Simulation summary

According to PBE, LaMn₂Si₂(101) [I4/mmm, no. 139] (11.3 Å film) has a magnetization M of 0.90 μB/atom. At the HSE06@PBE level, trigonal yttrium oxyfluoride shows a theoretical Eg^dir of 6.832 eV. When it is measured, the band gap is 7.2 eV (powder). According to r2SCAN, CrMoCN(11-20) [P3m1, no. 156] (8.4 Å film) (remark: doubtful: it includes the strain energy of another functional's geometry) has a surface energy γ of 2.48 J m-2. At the LDA level, PdNiSi(11-20) [P3m1, no. 156] (5.9 Å film) shows a work function φ of 4.84 eV. At the MACE-MPA-0+D3(BJ) (machine-learned potential) level, a Cd dopant on a Na site (CdNa) (site 1 of 2) in KNa₄Cl₅ [C2/m, no. 12] (1 in 12) shows a substitution energy of 2.98 eV. At the r2SCAN+D4 level, an isolated sheet of orthorhombic antimony selenide [Pnma, no. 62] (1 layer) (remark: doubtful: it includes the strain energy of another functional's geometry) shows an enthalpy of formation of -0.19 eV/atom. According to r2SCAN, Zn4SSe2Te [P3m1] has a theoretical maximum gap around the Fermi energy of 0.798 eV and a theoretical energy of the lowest unoccupied state relative to the highest occupied state of 0.798 eV. According to PBE, an As dopant on a S site (AsS) (site 4 of 4) in KCrP₂S₇ [C2, no. 5] (14.3% As) has an a of 8.713 Å, a lattice parameter b of 9.780 Å, a length of lattice vector c of 6.666 Å, a mean distance between the dopant and the closest atom of 2.292 Å and a ΔV_atom/V_atom of 1.553 %. At the PBEsol level, Al₆P₃Sb₂As(100) [C2, no. 5] (18.4 Å film) shows an electron affinity of 4.52 eV. According to PBE, YAlSc₄N₆ [Cm, no. 8] has a density ρ of 4.561 g cm⁻³, an avg. NN distance rNN of 2.212 Å, an a of 16.53 Å, a lattice parameter b of 3.188 Å, a length of lattice vector c of 5.553 Å and an interaxial angle β in the conventional cell of 109.1 deg. At the EAM (force field) level, TaWMo(11-20) [P3m1, no. 156] (9.1 Å film) shows a surface energy γ of 2.29 J m-2. At the HSE06 level, rocksalt aluminum nitride(110) (7.2 Å film) shows a valence band maximum below the vacuum level of 5.30 eV. When AlN (P63mc) is measured, the ionisation energy is 9.5 eV (air-exposed epitaxial film, unchanged after sputter and anneal, synchrotron ARUPS). According to r2SCAN, a (001)-oriented surface of hafnium oxide (HfO₂) [Pbca, no. 61] (5.0 Å film) has a surface energy γ of 1.82 J m-2. According to r2SCAN, an In dopant on a Sn site (InSn) in Sn₂CGe [P-4m2, no. 115] (1 in 16) has an a of 3.905 Å, a length of lattice vector c of 5.730 Å, an average distance from the impurity site to the 4 nearest atoms of 2.455 Å and a ΔV_atom/V_atom of -0.197 %. According to PBE+D3(BJ), a neutral Al-site vacancy (VAl) (next to 3 As and 1 P) in Al₄PAs₃ [Amm2, no. 38] (32-atom cell) (remark: doubtful) has a total spin moment per cell of 0.480 μ_B and a maximum local spin moment of 0.119 μ_B. At the PBE level, AuCd-type MoPt(100) (6.7 Å film) shows a DOS within ~0.2 eV of EF of 1.157 states/eV per atom. At the PET-OMat-S (machine-learned potential) level, InGaSc2Al2N6 [Cm] shows an enthalpy of formation of -1.06 eV/atom. According to r2SCAN, GeSb₂Se₂Te₂ [R3m, no. 160] has a mh* (harmonic average over directions) of 0.299 m0. According to r2SCAN, a N dopant on an O site (NO) (next to 1 W) in tetragonal tungsten trioxide [P4/ncc, no. 130] (4.17% N) (remark: doubtful: the cells may differ in a second way, such as a distortion that only some of them made, so their differences needn't come from the stated change) has an a of 5.290 Å, a length of lattice vector c of 7.834 Å and a ΔV_atom/V_atom of 0.818 %. At the PBEsol level, neutral As on the Cd site (AsCd) in SrCdZnAs₂ [P3m1, no. 156] (45-atom cell) shows an average outward displacement of the defect's nearest neighbors of -0.051 Å and a greatest distance moved by any host atom of 0.073 Å. According to SevenNet-l3i5+D3(BJ) (machine-learned potential), O substituting for F (site 4 of 4) in GaAl2F9 [Cmmm] (1 in 18) has a substitution energy of 3.75 eV. At the PBEsol level, a neutral K-site vacancy (VK) in potassium chloride (KCl) [Immm, no. 71] (under -1% of biaxial strain in the (110) plane, 32-atom cell, Cl-rich) shows a formation energy E_f of 1.34 eV. At the LDA level, Ni4AgCuSnSb [I-4m2] shows a theoretical band gap of 0.00 eV. At the rSCAN level, RhCuAl4 [I422] shows a DOS within ~0.4 eV of EF of 0.376 states/eV per atom. According to PET-MAD-S 1.6+D3(BJ) (machine-learned potential), InAlPAs [Pmm2, no. 25] has a V/N of 23.9 Å^3/atom. At the MACE-MPA-0 (machine-learned potential) level, ZrTa₄C₅ [Immm, no. 71] shows a V/N of 11.5 Å^3/atom. According to PET-OMat-S (machine-learned potential), TiAl3-type Pd₃In(100) [I4/mmm, no. 139] (4.1 Å film) has a surface energy γ of 1.30 J m-2. According to PBE, Nb₂As₃P(100) [C2/m, no. 12] (9.2 Å film) has an avg. NN distance rNN of 2.637 Å, a film thickness t from the outermost nuclear positions of 7.521 Å and a minimum nearest-neighbour distance of 2.556 Å. At the PBE level, ZrTa₂C₃(001) [Immm, no. 71] (9.6 Å film) shows a surface energy γ of 3.66 J m-2. At the r2SCAN level, Mn substituting for V in C15 ZrV2 [Fd-3m] (1 in 16) (remark: doubtful) shows a DOS within ~0.4 eV of EF of 1.450 states/eV per atom. At the LDA level, a neutral B interstitial (Bᵢ) in simple cubic germanium [Pm-3m, no. 221] (32-atom cell) shows a DOS within ~0.4 eV of EF of 0.428 states/eV per atom. At the PET-MAD-S 1.6 (machine-learned potential) level, Li₂TaNbO₆ [R3, no. 146] shows a V/N of 10.5 Å^3/atom.